crystal	space group	case	method	remark	result	lab value
cubic perovskite ZrSrO3	-	-	TPSS	doubtful	hole effective mass (harmonic mean over directions) 1.254 mₑ	-
YBiAl2O6	I-42m	-	DFT (r2SCAN)	doubtful	hole effective mass (harmonic mean over directions) 1.339 mₑ	-
half-Heusler NiTiSi	-	-	DFT (PBEsol)	-	hole effective mass (harmonic mean over directions) 1.138 mₑ; isotropic shear modulus μ (Hill approximation) 100.9 GPa; E_VRH 253.3 GPa; c11 291.6 GPa; c12 113.1 GPa	-
PbCsBr3	Pm-3m, #221	on the lattice of CsHgBr3	DFT (PBEsol)	-	hole effective mass (harmonic mean over directions) 0.043 mₑ	unstrained PbCsBr3 (Pnma): hole mass = 0.26 m_e (angle-resolved photoelectron spectroscopy)
TiGe3O8	C2/m, #12	-	optB86b-vdW+U	-	hole effective mass (harmonic mean over directions) 1.505 mₑ	-
anatase-type SnO2	-	-4.5% biaxial strain in the (100) plane	DFT (r2SCAN)	doubtful	hole effective mass (harmonic mean over directions) 2.348 mₑ	-
K4CdP2	R-3m	-0.8% uniaxial strain along [11-20]	DFT (r2SCAN)	doubtful	hole effective mass (harmonic mean over directions) 2.383 mₑ	-
GaAlO3	Cm	-	PBEsol+D3(BJ)	doubtful	hole effective mass (harmonic mean over directions) 3.836 mₑ	-
Nb4Na2O11	C2/m, #12	-	DFT (PBEsol)	doubtful	hole effective mass (harmonic mean over directions) 3.361 mₑ	-
Y2ScLaO6	P3m1, #156	-	DFT (PBE)	doubtful	hole effective mass (harmonic mean over directions) 1.528 mₑ	-
TiS2	-	sheet, on the lattice of SnS2	PW91	doubtful	hole effective mass (harmonic mean over directions) 0.189 mₑ	-
Cd5S4Se	R3m	+1.6% biaxial strain in the (10-10) plane	DFT (PBEsol)	doubtful: the differences between the cells may be largely numerical noise or rounding	hole effective mass (harmonic mean over directions) 0.279 mₑ	-